Calculated properties

In the lab, unstrained Sn (I41/amd) shows a volume of 27.06 Å³/atom (298 K, diffraction). We ran PBE+D3(BJ) on beta-Sn [I41/amd] (+2.4% biaxial strain in the (001) plane) and found that its atomic volume is 27.9 Å³/atom.
Experiment gives unstrained HfPtSi (Pnma) a volume of 15.91 Å³/atom (diffraction). When HfPtSi [F4̄3m, cubic] ((001) biaxial strain, ε = +1.2%) is calculated with AM05+SOC, the atomic volume is 18.4 Å³/atom.
When Cu3Al [Pm-3n] is calculated with PET-OMAD-S (machine-learned potential), the atomic volume is 12.1 Å³/atom.
When AgRu₃ [I4/mmm, tetragonal] is calculated with GGA-PBEsol, the atomic volume is 14.0 Å³/atom.
When ZnSiN2 [R-3m] (+0.8% biaxial strain in the (0001) plane) is calculated with PET-OMAD-S (machine-learned potential), the atomic volume is 8.6 Å³/atom.
In experiments on Ge (Fd-3m) at ambient pressure, the volume is 22.64 Å³/atom (298 K, diffraction). We ran GFN1-xTB (tight binding) on diamond-cubic Ge [Fd-3m] (at 0.5 GPa) and found that its atomic volume is 24.2 Å³/atom.
We ran LDA on ordered AlP₀.₅As₀.₅ [P4̄m2, tetragonal] ((001) biaxial strain, ε = +1.5%) and found that its atomic volume is 21.4 Å³/atom.
We ran r²SCAN on YScIn2N4 [I-4m2] and found that its atomic volume is 12.9 Å³/atom.